crystal & symmetry & case & theory & remark & result & observed \\
\hline
rhombohedral FeCo3Ni & R3m, #160 & - & r²SCAN & - & mean density of states in a window of roughly ±0.2 eV centred on E_F 0.795 states/eV per atom; spin polarisation near the Fermi level -67.35 %; highest spin moment of any atom 2.827 Bohr magnetons & - \\
cubic LuMg2 & Fd-3m, #227 & - & PBE & - & mean density of states in a window of roughly ±0.2 eV centred on E_F 0.916 states/eV per atom & - \\
CeCuBi & F-43m & on the lattice of CePdBi & PBE & doubtful & mean density of states in a window of roughly ±0.2 eV centred on E_F 3.036 states/eV per atom & - \\
Ag2MnSnS4 & I-42m & - & PBEsol & doubtful & mean density of states in a window of roughly ±0.2 eV centred on E_F 0.091 states/eV per atom; spin polarisation near the Fermi level 21.69 % & - \\
orthorhombic PtNi3Al4 & Cmmm, #65 & shear strain of +4.5% between the [001] and [010] directions & PBEsol & - & mean density of states in a window of roughly ±0.2 eV centred on E_F 0.371 states/eV per atom; E_strain 8.960 meV per atom; shearing stress (τ) 5.156 GPa & - \\
orthorhombic Cd3Se2Te & Immm, #71 & - & revTPSS & - & mean density of states in a window of roughly ±0.2 eV centred on E_F 0.170 states/eV per atom & - \\
perovskite-type Mn4C & Pm-3m & -1% biaxial strain in the (111) plane & optB86b-vdW & doubtful & mean density of states in a window of roughly ±0.2 eV centred on E_F 0.811 states/eV per atom; spin polarisation near the Fermi level 46.41 %; highest spin moment of any atom 3.104 Bohr magnetons; E_strain 2.873 meV per atom; ⟨σ_∥⟩ (tension positive) -4.317 GPa & - \\
orthorhombic ScAlTe2H2 & Pmm2, #25 & - & r²SCAN & - & mean density of states in a window of roughly ±0.2 eV centred on E_F 0.195 states/eV per atom & - \\
orthorhombic HfZr3Si4 & Pmm2, #25 & lattice fixed to that of HfTi3Si4 & PBE & - & mean density of states in a window of roughly ±0.2 eV centred on E_F 0.418 states/eV per atom & - \\
B2 CoGa & Pm-3m, #221 & lattice fixed to that of CoAl & revPBE & - & mean density of states in a window of roughly ±0.2 eV centred on E_F 0.600 states/eV per atom; mean Fermi velocity ⟨v_F⟩ 2.549 10⁵ m/s; highest spin moment of any atom 0.000 Bohr magnetons & - \\
monoclinic PtNiGeSi & Pm, #6 & - & LDA & - & mean density of states in a window of roughly ±0.2 eV centred on E_F 0.289 states/eV per atom & - \\
hexagonal LuIn2Bi2As & P-6m2, #187 & at p = 1.5 GPa & PBE & - & mean density of states in a window of roughly ±0.2 eV centred on E_F 0.058 states/eV per atom & - \\
trigonal Hf2S2SeTe & P3m1, #156 & - & PBE & - & mean density of states in a window of roughly ±0.2 eV centred on E_F 0.224 states/eV per atom & - \\
PdNi & R-3m & - & WC & - & mean density of states in a window of roughly ±0.2 eV centred on E_F 1.585 states/eV per atom; mean Fermi velocity ⟨v_F⟩ 2.895 10⁵ m/s; spin polarisation near the Fermi level -78.67 %; highest spin moment of any atom 0.812 Bohr magnetons & - \\
tetragonal ZrAu2 & I4/mmm, #139 & lattice fixed to that of TiAu2 & r²SCAN & - & mean density of states in a window of roughly ±0.2 eV centred on E_F 0.446 states/eV per atom; mean Fermi velocity ⟨v_F⟩ 2.601 10⁵ m/s & - \\
CuPt-ordered Ga2AsSb & R3m & on the lattice of Al2AsSb & PBEsol & doubtful & mean density of states in a window of roughly ±0.2 eV centred on E_F 0.027 states/eV per atom & - \\
monoclinic TiMoS3 & P2_1/m, #11 & (001) in-plane biaxial strain of -1.5% & GFN1-xTB (tight binding) & doubtful: it relaxed to a cell whose proportions differ from the given one's by over 8% & mean density of states in a window of roughly ±0.2 eV centred on E_F 2.124 states/eV per atom; E_strain 1.979 meV per atom; ⟨σ_∥⟩ (tension positive) -1.254 GPa & - \\
trigonal TiVCSn & P3m1, #156 & - & revTPSS & - & mean density of states in a window of roughly ±0.2 eV centred on E_F 0.852 states/eV per atom; mean Fermi velocity ⟨v_F⟩ 1.854 10⁵ m/s & - \\
hexagonal TiAl & P-6m2, #187 & - & LAK & - & mean density of states in a window of roughly ±0.2 eV centred on E_F 1.093 states/eV per atom; mean Fermi velocity ⟨v_F⟩ 3.276 10⁵ m/s & - \\
trigonal B2NP & P-3m1, #164 & - & LDA & - & mean density of states in a window of roughly ±0.2 eV centred on E_F 0.097 states/eV per atom & - \\
tetragonal YInN2 & P4/mmm, #123 & - & PBEsol & - & mean density of states in a window of roughly ±0.2 eV centred on E_F 0.077 states/eV per atom & - \\
orthorhombic HfTa3Si4 & Pmm2, #25 & - & PBEsol & - & mean density of states in a window of roughly ±0.2 eV centred on E_F 0.414 states/eV per atom & - \\
trigonal WNbSe3Te & P3m1, #156 & - & r2SCAN+rVV10 & - & mean density of states in a window of roughly ±0.2 eV centred on E_F 0.497 states/eV per atom & - \\
B2 ScCd & - & - & PBEsol & - & mean density of states in a window of roughly ±0.2 eV centred on E_F 1.054 states/eV per atom; mean Fermi velocity ⟨v_F⟩ 3.351 10⁵ m/s & - \\
trigonal HfTaVN3 & P3m1, #156 & lattice fixed to that of HfTaNbN3 & PBEsol & - & mean density of states in a window of roughly ±0.2 eV centred on E_F 0.604 states/eV per atom & - \\
rhombohedral HfZr2Nb2N5 & R3m, #160 & -0.5% uniaxial strain parallel to [0001] & PBE & - & mean density of states in a window of roughly ±0.2 eV centred on E_F 0.362 states/eV per atom; E_strain 0.283 meV per atom; uniaxial stress (tension positive) -1.427 GPa & - \\
γ′-AlNi3 & - & lattice fixed to that of MnNi3 & r2SCAN+rVV10 & - & mean density of states in a window of roughly ±0.2 eV centred on E_F 0.568 states/eV per atom; spin polarisation near the Fermi level -62.21 %; highest spin moment of any atom 0.325 Bohr magnetons & unstrained AlNi3 (cubic Cu3Au type (L1_2), Pm-3m): ordered moment 0.075 μB (for Ni, magnetisation) \\
monoclinic Ag2CuSn & P2_1/m, #11 & (001) in-plane biaxial strain of +2.4% & PBEsol+D3(BJ) & doubtful: the k-mesh, or the interpolation on it, may be too coarse & mean density of states in a window of roughly ±0.2 eV centred on E_F 0.274 states/eV per atom & - \\
hexagonal MgZn3B & P6/mmm, #191 & at p = 6 GPa & BLYP & - & mean density of states in a window of roughly ±0.2 eV centred on E_F 0.304 states/eV per atom & - \\
TaW & Cmmm & - & rev-vdW-DF2 & - & mean density of states in a window of roughly ±0.2 eV centred on E_F 0.741 states/eV per atom; mean Fermi velocity ⟨v_F⟩ 6.444 10⁵ m/s & - \\
CrB-type ZrSi & - & - & LDA & - & mean density of states in a window of roughly ±0.2 eV centred on E_F 0.263 states/eV per atom & - \\
hexagonal WN & P6_3/mmc, #194 & under biaxial strain of +3% in the (0001) plane, other dimensions fixed & PBEsol & - & mean density of states in a window of roughly ±0.2 eV centred on E_F 0.340 states/eV per atom; E_strain 48.94 meV per atom; ⟨σ_∥⟩ (tension positive) 24.48 GPa & - \\